LiMnO₄P (Cmcm) | DD-r2SCANH (remark: not the ground state) | theoretical largest gap near E_F: 6.444 eV | theoretical HOMO-LUMO gap: 6.444 eV | highest spin moment of any atom: 4.648 μB [measured: LiMnO4P (olivine, Pnma): ordered moment = 4.29 μB (for Mn)]
Hg₄MgTe₅ (Cm) | HSE03 | theoretical largest gap near E_F: 0.381 eV | theoretical HOMO-LUMO gap: 0.381 eV
Br₃Cs (R-3m), point defect S_Br (2-fold site), 1 out of 24 | PBE0-1/3 (remark: doubtful) | theoretical largest gap near E_F: 2.965 eV | theoretical HOMO-LUMO gap: 2.965 eV
As₃Ga₃In₂P₂ (Cm) | r2SCAN+rVV10 | theoretical largest gap near E_F: 0.516 eV | theoretical HOMO-LUMO gap: 0.516 eV
Cs₃F₆Rh (R-3), point defect Rhᵢ (q = 0), 30-site supercell | HSE06 | theoretical largest gap near E_F: 1.504 eV | theoretical HOMO-LUMO gap: 1.504 eV | net spin magnetization integrated over the cell: 1 μB | highest spin moment of any atom: 0.971 μB
In₃NP₂ (I-4m2) | HISS | theoretical largest gap near E_F: 0.754 eV | theoretical HOMO-LUMO gap: 0.754 eV
Pb₇S₂Se₂Te₃ (P-1) | GW (G0W0@PBEsol) | theoretical largest gap near E_F: 0.669 eV | theoretical HOMO-LUMO gap: 0.669 eV
BiCsF₆Hg (P312), point defect Fᵢ (q = 0), 27-site supercell | PBE0 | theoretical largest gap near E_F: 3.176 eV | theoretical HOMO-LUMO gap: 2.140 eV | net spin magnetization integrated over the cell: 1 μB | highest spin moment of any atom: 0.195 μB
tetragonal S₂Si (I-42d), point defect Se_Si, 1 out of 8 | HSE06 (remark: doubtful) | theoretical largest gap near E_F: 1.455 eV
Ba2SiSe4 (Ama2) | PBEsol0 | theoretical largest gap near E_F: 4.179 eV | theoretical HOMO-LUMO gap: 4.179 eV
TlSe-type GaInTe₂, point defect Re_Ga, 1 out of 8 | HSE06 | theoretical largest gap near E_F: 0.343 eV | theoretical HOMO-LUMO gap: 0.000 eV
antifluorite GeMg₂, point defect Hf_Mg, 1 out of 16 | HSE06 (remark: doubtful: the moment doesn't fit the electron count, so bands are partly filled on this k-mesh) | theoretical largest gap near E_F: 0.662 eV | theoretical HOMO-LUMO gap: 0.000 eV | net spin magnetization integrated over the cell: 0.750 μB | highest spin moment of any atom: 0.302 μB [measured: undoped GeMg2 (Fm-3m): band gap = 0.53 eV (300 K, indirect)]
Mg₃O₈Sn₂Zn (Imm2), point defect V_O (q = 0) (next to 2 Mg, 1 Sn and 1 Zn), 28-site supercell | GW (G0W0@r2SCAN) | theoretical largest gap near E_F: 2.894 eV | theoretical HOMO-LUMO gap: 2.894 eV
AuCr₄InS₈ (F-43m) | SCAN | theoretical largest gap near E_F: 0.251 eV | theoretical HOMO-LUMO gap: 0.251 eV
CuSeSrTe₂Y (Cmcm), point defect Hg_Cu, 1 out of 6 | BEEF-vdW | theoretical largest gap near E_F: 0.437 eV | theoretical HOMO-LUMO gap: 0.000 eV
O₄PdS (C2/c) | WC | theoretical largest gap near E_F: 1.023 eV | theoretical HOMO-LUMO gap: 1.023 eV